Calculated properties

formula	space group	case	theory	volume [Å³ per atom]	experiment
CuFe₂O₄	P1̄	-	r²SCAN+U	10.9	-
Fe₂InIrO₆	P3̄m1	-	r²SCAN	11.3	-
cubic Tl₂O₃	-	-	r²SCAN	14.9	volume = 14.65 Å³/atom (diffraction)
In₆B	P1	-	r²SCAN	25.8	-
Mg3In2N4	P21/c	no spin	r²SCAN	13.2	-
FeScGeSe₅	Cm	-	r²SCAN+rVV10	26.1	-
chalcopyrite-type BeSiP₂	-	-	LAK	16.9	-
PbSi₆	P3̄m1	-	r²SCAN	21.9	-
K4TlAgS4	I222	-	r²SCAN	29.3	-
6H-BaRuO3	P63/mmc	-	r²SCAN	13.5	BaRuO3 (R-3m): volume = 13.78 Å³/atom (diffraction)
In4B	C2/m	-	r²SCAN	22.4	-
Cu₂CdMn₃O₈	P4₃32	-	r²SCAN+rVV10	10.5	-
Cr₃Mn₃In₂	P4mm	-	r²SCAN	16.6	-
V₂OS₃	C2/m	-	r²SCAN+rVV10	16.1	-
IrCu₂Ag	P4/nmm	-	r²SCAN	13.6	-
Ti₂(CN₂)N₂	C2/m	-	r²SCAN+rVV10	12.1	-
CoAgSnGe₂	I4/mmm	-	r²SCAN	18.1	-
Y₃B₄	Immm	spin-unpolarized	r²SCAN	16.1	-
Mg4HgO5	R-3m	-	r²SCAN+rVV10	10.6	-
LiPN₂	Pca2₁	-	r²SCAN	9.3	LiPN2 (I-42d): volume = 9.31 Å³/atom (diffraction)
Zr2TiN4	Pnma	no spin	r²SCAN	11.2	-
NiRhAs	P4/nmm	-	r²SCAN	13.1	volume = 13.05 Å³/atom (diffraction)
TaSn	Pnma	-	r²SCAN	21.4	-
Si₂Sb₃	P2₁/m	-	r²SCAN+rVV10	26.9	-
YWB₄	Cmmm	-	r²SCAN	10.6	-
V₂MoO₄	P4₁22	-	r²SCAN+U	11.5	-
W₃In	Fm3̄m	-	r²SCAN	16.8	-
FeCoP	Pnma	-	r²SCAN	10.8	-
BaAl2O3(TeO3)	P-1	-	r²SCAN	14.7	-
In	R3̄m	-	r²SCAN	27.1	In (I4/mmm): volume = 26.14 Å³/atom (diffraction)
MgZnTe2	P-4m2	-	HSE	31.4	-
CuAl₂PN₄	Pnma	-	r²SCAN	10.2	-